Computed values

We ran r2SCAN meta-GGA on Ru3Pd (P63/mmc) and found that its net magnetization is 0.00 Bohr magnetons per atom.

When Ni2NdO4 (#88) is calculated with DFT (PBE) (remark: 4f moments left out), the net magnetization is 0.14 Bohr magnetons per atom.

We ran PBE0 on HfSr2GeO6 (#87) and found that its net magnetization is 0.00 Bohr magnetons per atom.

When CsTlF3 (Fm-3m) is calculated with DFT (PBE), the net magnetization is 0.00 Bohr magnetons per atom.

We ran r2SCAN+U on Cr4Rb3F12 (#1) and found that its net magnetization is 0.79 Bohr magnetons per atom.

When InBr3 (#194) is calculated with HSE06+D3, the net magnetization is 0.00 Bohr magnetons per atom.

We ran r2SCAN+U on MoVF5 (#15) and found that its net magnetization is 0.00 Bohr magnetons per atom.

We ran r2SCAN meta-GGA on Mn2CuAl (Fm-3m) and found that its net magnetization is 0.00 Bohr magnetons per atom.

When CrY2O4 (#139) is calculated with r2SCAN+U, the net magnetization is 0.00 Bohr magnetons per atom.

We ran r2SCAN meta-GGA on Mn2Be3Ge3 (P63/mcm) and found that its net magnetization is 0.00 Bohr magnetons per atom.

When MnMgO2 (#166) is calculated with DFT (PBE), the net magnetization is 0.00 Bohr magnetons per atom.

We ran r2SCAN meta-GGA on Be2MgAs2 (#164) and found that its net magnetization is 0.00 Bohr magnetons per atom.

We ran DFT (PBE) on ordered Ga0.5Al1.5O3 (#7) and found that its net magnetization is 0.00 Bohr magnetons per atom.

We ran r2SCAN+rVV10 on SrSiN2 (#227) and found that its net magnetization is 0.00 Bohr magnetons per atom.

When HfCaNa2F8 (#82) is calculated with r2SCAN meta-GGA, the net magnetization is 0.00 Bohr magnetons per atom.

In the lab, LaCoAsO (P4/nmm) shows a saturation moment per atom of 0.07 μB (tetragonal ZrCuSiAs-type layered oxypnictide, powder, magnetization). When LaCoAsO (P4/nmm) is calculated with r2SCAN meta-GGA (remark: the magnetic order is undecided), the net magnetization is 0.16 Bohr magnetons per atom.

When In2Co3S2 (#166) is calculated with DFT (PBE), the net magnetization is 0.07 Bohr magnetons per atom.

We ran HSE06 hybrid DFT on CuAlS2 (P3m1) and found that its net magnetization is 0.00 Bohr magnetons per atom.

When NbPa3S4 (#221) is calculated with r2SCAN meta-GGA, the net magnetization is 0.18 Bohr magnetons per atom.

We ran r2SCAN meta-GGA on SrCl2O4 (#68) and found that its net magnetization is 0.00 Bohr magnetons per atom.

We ran r2SCAN+U on Co4OCl6 (#216) and found that its net magnetization is 0.00 Bohr magnetons per atom.

We ran r2SCAN meta-GGA on GaPd2SrGe (#107) and found that its net magnetization is 0.00 Bohr magnetons per atom.

We ran r2SCAN+U on Fe4F13 (#166) and found that its net magnetization is 0.00 Bohr magnetons per atom.

When FeNi3 (Pm-3m) is measured, the saturation moment per atom is 1.183 μB (magnetic induction). When FeNi3 (P63/mmc) is calculated with r2SCAN meta-GGA, the net magnetization is 1.31 Bohr magnetons per atom.

When MnAgLiTe2 (#43) is calculated with r2SCANh, the net magnetization is 0.00 Bohr magnetons per atom.

When LiOCN (R3m) is calculated with DFT (PBE), the net magnetization is 0.00 Bohr magnetons per atom.

We ran DFT (PBE) on TiK2Br6 (#14) and found that its net magnetization is 0.00 Bohr magnetons per atom.

We ran DFT (PBE) on HfCrScO5 (#9) and found that its net magnetization is 0.00 Bohr magnetons per atom.

When Hg3AsS4Cl (#186) is calculated with r2SCAN+D4, the net magnetization is 0.00 Bohr magnetons per atom.

When BiNiLu (#186) is calculated with r2SCAN meta-GGA, the net magnetization is 0.00 Bohr magnetons per atom.

When VMoF6 (P312) is calculated with r2SCAN+U, the net magnetization is 0.62 Bohr magnetons per atom.

When BePbGeO4 (#8) is calculated with r2SCAN meta-GGA, the net magnetization is 0.00 Bohr magnetons per atom.